{"compound": "CaH12O6Cl2", "space_group": "P321", "method": "hybrid DFT (HSE06)", "theoretical largest spacing between adjacent energy levels near the Fermi level [eV]": 6.381, "theoretical energy gap between occupied and unoccupied states [eV]": 6.381}
{"compound": "Ba2LaNbO6", "space_group": "No. 12", "system": "antimony dopant on a niobium site (SbNb), 1 in 4", "method": "r2SCAN+rVV10", "theoretical largest spacing between adjacent energy levels near the Fermi level [eV]": 3.697, "theoretical energy gap between occupied and unoccupied states [eV]": 3.697}
{"compound": "InVO4", "space_group": "No. 63", "system": "aluminum dopant on a vanadium site (Al_V), 1 in 6", "method": "DFT (r2SCAN)", "remark": "doubtful", "theoretical largest spacing between adjacent energy levels near the Fermi level [eV]": 2.294}
{"compound": "MgO", "space_group": "No. 72", "system": "sulfur dopant on an oxygen site (SO) (site 1 of 3), 1 in 24", "method": "DD-RSH-CAM", "theoretical largest spacing between adjacent energy levels near the Fermi level [eV]": 6.341, "theoretical energy gap between occupied and unoccupied states [eV]": 6.341, "observed": "undoped MgO (magnesia, Fm-3m): band gap = 7.8 eV"}
{"compound": "CaSn4Se5", "space_group": "Immm", "system": "neutral Se vacancy (site 1 of 3), 30-atom cell", "method": "HISS", "remark": "doubtful: the k-mesh, or the interpolation on it, may be too coarse", "theoretical largest spacing between adjacent energy levels near the Fermi level [eV]": 0.420, "theoretical energy gap between occupied and unoccupied states [eV]": 0.420}
{"compound": "Ba2HgPSb", "space_group": "No. 2", "system": "neutral vacancy on the phosphorus sublattice (VP), 30-atom cell", "method": "hybrid DFT (HSE06)", "theoretical largest spacing between adjacent energy levels near the Fermi level [eV]": 0.845, "theoretical energy gap between occupied and unoccupied states [eV]": 0.000}
{"compound": "MgAl2Se4", "space_group": "P-42m", "system": "S substituting for Se, 1 in 16", "method": "AM05", "theoretical largest spacing between adjacent energy levels near the Fermi level [eV]": 2.040, "theoretical energy gap between occupied and unoccupied states [eV]": 2.040}
{"compound": "Hg6SSe5", "space_group": "No. 5", "method": "DD-RSH-CAM", "theoretical largest spacing between adjacent energy levels near the Fermi level [eV]": 1.653, "theoretical energy gap between occupied and unoccupied states [eV]": 1.653}
{"compound": "TiS2", "space_group": "No. 87", "method": "WC", "theoretical largest spacing between adjacent energy levels near the Fermi level [eV]": 0.264, "theoretical energy gap between occupied and unoccupied states [eV]": 0.264, "observed": "TiS2 (C6 (CdI2 type), P-3m1): optical gap = 0.7 eV (298 K, near-stoichiometric, slightly Ti-rich)"}
{"compound": "ZnBr2", "system": "neutral vacancy on the zinc sublattice (VZn) in a sheet, 36-atom cell", "method": "r2SCAN+D3(BJ)-ATM", "theoretical largest spacing between adjacent energy levels near the Fermi level [eV]": 2.297, "theoretical energy gap between occupied and unoccupied states [eV]": 1.141}
{"compound": "KScSeTe", "space_group": "No. 160", "system": "neutral vacancy on the potassium sublattice (VK), 28-atom cell", "method": "DFT (r2SCAN)", "theoretical largest spacing between adjacent energy levels near the Fermi level [eV]": 1.258, "theoretical energy gap between occupied and unoccupied states [eV]": 0.000}
{"compound": "Fr2Tl3I5", "space_group": "No. 12", "system": "neutral vacancy on the thallium sublattice (VTl) (6-fold site), 30-atom cell", "method": "hybrid DFT (HSE06)", "theoretical largest spacing between adjacent energy levels near the Fermi level [eV]": 3.410, "theoretical energy gap between occupied and unoccupied states [eV]": 0.000}
{"compound": "Mg3BN3", "space_group": "P4/mmm", "system": "In substituting for B, 1 in 8", "method": "DD-PBE0", "remark": "doubtful", "theoretical largest spacing between adjacent energy levels near the Fermi level [eV]": 1.620}
{"compound": "ordered In0.125Ga0.125Al0.75N", "space_group": "No. 156", "method": "DSH", "theoretical largest spacing between adjacent energy levels near the Fermi level [eV]": 2.837, "theoretical energy gap between occupied and unoccupied states [eV]": 2.837}
{"compound": "K2Cr2O7", "space_group": "C2/c", "system": "V substituting for Cr, 1 in 8", "method": "r2SCANh", "theoretical largest spacing between adjacent energy levels near the Fermi level [eV]": 2.337, "theoretical energy gap between occupied and unoccupied states [eV]": 2.337, "net μ_spin per cell [μB]": 1, "largest local spin magnetic moment μ_spin [μB]": 0.723}
{"compound": "K2AcBiSe4", "space_group": "P2/m", "system": "Ba substituting for Ac, 1 in 4", "method": "hybrid DFT (HSE06)", "theoretical largest spacing between adjacent energy levels near the Fermi level [eV]": 2.179, "theoretical energy gap between occupied and unoccupied states [eV]": 0.000}
{"compound": "α-AgGaO2", "space_group": "No. 166", "system": "lithium dopant on a silver site (LiAg), 1 in 7", "method": "HSEsol", "theoretical largest spacing between adjacent energy levels near the Fermi level [eV]": 2.254, "theoretical energy gap between occupied and unoccupied states [eV]": 2.254, "observed": "undoped AgGaO2 (α, delafossite, R-3m): band gap = 2.38 eV"}
{"compound": "KTl4Br5", "space_group": "No. 71", "system": "chlorine dopant on a bromine site (ClBr) (site 1 of 3), 1 in 15", "method": "hybrid DFT (HSE06)", "theoretical largest spacing between adjacent energy levels near the Fermi level [eV]": 3.256, "theoretical energy gap between occupied and unoccupied states [eV]": 3.256}
{"compound": "ordered Mg0.2Cd0.8S0.6Se0.4", "space_group": "No. 8", "system": "bismuth dopant on a cadmium site (BiCd) (next to 4 Se), 1 in 12", "method": "hybrid DFT (HSE06)", "theoretical largest spacing between adjacent energy levels near the Fermi level [eV]": 1.001, "theoretical energy gap between occupied and unoccupied states [eV]": 0.546, "net μ_spin per cell [μB]": 1, "largest local spin magnetic moment μ_spin [μB]": 0.329}
{"compound": "ordered Cs2AuAs0.5Sb0.5", "space_group": "No. 38", "method": "hybrid DFT (HSE06)", "theoretical largest spacing between adjacent energy levels near the Fermi level [eV]": 1.585, "theoretical energy gap between occupied and unoccupied states [eV]": 1.585}
{"compound": "VCl3", "space_group": "No. 162", "method": "HSE06+D3(BJ)", "remark": "doubtful", "theoretical largest spacing between adjacent energy levels near the Fermi level [eV]": 2.523, "observed": "VCl3 (R-3): band gap = 2.08 eV (film, 1 layer, 4.3 K, scanning tunnelling spectroscopy)"}
{"compound": "BaSi2", "space_group": "P4332", "method": "hybrid DFT (HSE06)", "theoretical largest spacing between adjacent energy levels near the Fermi level [eV]": 0.364, "theoretical energy gap between occupied and unoccupied states [eV]": 0.364, "observed": "BaSi2 (orthorhombic): band gap = 1.3 eV (polycrystal, resistivity vs temperature)"}
{"compound": "Sc2SSe2", "space_group": "No. 71", "system": "arsenic dopant on a selenium site (AsSe), 4.17% As", "method": "hybrid DFT (HSE06)", "theoretical largest spacing between adjacent energy levels near the Fermi level [eV]": 0.809}
{"compound": "InAl3P4", "space_group": "P-4m2", "method": "DD-RSH-CAM", "theoretical largest spacing between adjacent energy levels near the Fermi level [eV]": 2.380, "theoretical energy gap between occupied and unoccupied states [eV]": 2.380}